First-principles data

NbSBr (I-4m2) by DFT (r2SCAN) => volume 23.0 Å³ per atom
⅓ CN + ⅓ F + ⅓ P on the C face of 3C-SiC(111) at +2.5% strain by DFT-PBEsol => grafting energy 0.427 eV per site
Rb2SeCl6 (Fm-3m) by r2SCAN+rVV10 => volume 27.1 Å³ per atom [experiment: volume = 27.59 Å³/atom (diffraction)]
titanium tantalum sulfide TiTaS4 (Cm) by r2SCAN+rVV10 => formation energy -1.27 eV per atom
Cu on B in LAU-type silica with 0 Ge by our DFT code (rVV10) => binding of N2 99.8 kJ/mol, binding of CO2 44.7 kJ/mol, density 1.98 g/cm³, largest sphere that passes 3.3 Å
scandium niobium nitride ScNbN2 (P6_3/mmc), (10-12) facet by DFT-PBE => work function 4.01 eV
ZnIn2S4 (I-4), (100) surface by band alignment in G0W0 (on r2SCAN's bands) => ionisation energy by G0W0 at the most stable face 8.18 eV, electron affinity by G0W0 5.16 eV
Cu2Al3 (P-3m1), (01-12) surface by DFT (r2SCAN) => surface energy 1.09 J/m²
CsTi2SeS3 (R-3m) by DFT-PBE => volume 25.6 Å³ per atom
Ba-Sc-Au-In compound BaSc4Au3In (P4/nmm) by DFT (r2SCAN) => net magnetic moment 0.00 μB per atom
ruthenium aluminum silicide Ru2AlSi2 (P4/mmm) by DFT (r2SCAN) => volume 14.0 Å³ per atom
Pb4Sc16O19F18 (C2) by HSE06+D3 => computed least direct gap 4.02 eV, density 5.23 g/cm³, energy above competing phases 58 meV/atom
K7NaSc8Cl16F16 (Fmm2) by DFT (r2SCAN) => net magnetic moment 0.00 μB per atom
gallium zirconium sulfide GaZrS2 (R-3m) by r2SCAN+rVV10 => net magnetic moment 0.00 μB per atom
Ca-Y-Cu compound CaY2Cu4 (Immm) by DFT (r2SCAN) => volume 20.8 Å³ per atom
cubic YOF(110) (F-43m) by DFT (r2SCAN) => surface energy 1.10 J/m²
cerium europium ruthenium boride CeEuRu6B4 (Pmmm) by DFT (r2SCAN) => largest atomic moment 6.61 μB, magnetisation 0.44 T, size of the spin polarisation at Fermi level 28 %, lead of parallel spins over the best other order 9 meV per magnetic atom
Zr2Te2BrCl (Pmn2_1) by r2SCAN+rVV10 => net magnetic moment 0.00 μB per atom
yttrium niobium oxide YNb3O3 (Pm-3m) by DFT (r2SCAN) => density 7.64 g/cm³, energy above competing phases 506 meV/atom, cohesive energy 6.40 eV/atom, states at Fermi level 0.74 per eV per atom
GaAs: GaAs with 2 N and 1 O added, and 1 As removed, in charge state +1, structure 8518cd by our DFT code (PBEsol) => energy from the start 0.42 eV
HfO2: polar orthorhombic HfO2 with 2 Si added, and 2 Hf and 1 O removed, in charge state +2, structure 26dfe8 by DFT (r2SCAN) => energy from the start -0.88 eV
RaBaPt2P2 (P21), (10-1) surface by DFT (r2SCAN) => surface energy 0.64 J/m²
rhombohedral LaGaO3(10-11) (R-3c) by DFT (r2SCAN) => surface energy 1.48 J/m²
strontium calcium mercury oxide SrCaHg2O4 (R-3m) by DFT (r2SCAN) => electronic permittivity by r2SCAN 3.74
LiCl·H2O (Imma) by DFT (r2SCAN) => formation energy -1.47 eV per atom [experiment: LiCl(H2O)1 (phase not stated): formation enthalpy = -170.31 kcal/mol, or -1.4771 eV/atom (298 K)]
Mg-Cu-Bi compound Mg2CuBi2 (P-4m2) by a learned potential, which relaxed it where DFT didn't => volume, as a learned potential alone relaxes it 23.68 Å³ per atom, formation energy, as a learned potential alone relaxes it -0.183 eV per atom, energy above rivals, as a learned potential alone relaxes it 30 meV per atom
WGa4 (Im-3m) by DFT (r2SCAN) => density 7.70 g/cm³, energy above competing phases -91 meV/atom, cohesive energy 3.96 eV/atom, states at Fermi level 0.04 per eV per atom
Si, doped with 10^20.37 cm⁻³ Ga, grown at 1200 °C with 10^0 bar of hydrogen, annealed at 600 °C by VASP (PBEsol with hybrid band edges) (remark: in holes, at the solubility limit) => log10 of the doping limit per cm³ 20.04
GaP, doped with 10^19 cm⁻³ Be and 10^20.7 cm⁻³ Sb, grown at 1000 °C with anion share 0.58 by VASP (PBEsol) => log10 of the holes per cm³ 18.94, acceptor level 0.0392 eV, supersaturation 0.258 eV
Tb-Ni-Sn compound Tb2Ni2Sn (Immm) by DFT (r2SCAN) => formation energy -0.60 eV per atom
NaGeI3 (R3c) by r2SCAN+rVV10 => formation energy -0.73 eV per atom
ZnSe incorporating 42% ZnS and 10^20.47 nitrogen atoms per cm³, grown at 1000 °C with anion share 0.22 under a hydrogen pressure of 10^0 bar and subsequently heat-treated at 450 °C by VASP (PBEsol with hybrid band edges) (remark: hydrogen from H2 or its compound with the anion, whichever gives it the lower chemical potential) => log10 of the compensating charge per cm³ 19.66, supersaturation 0.513 eV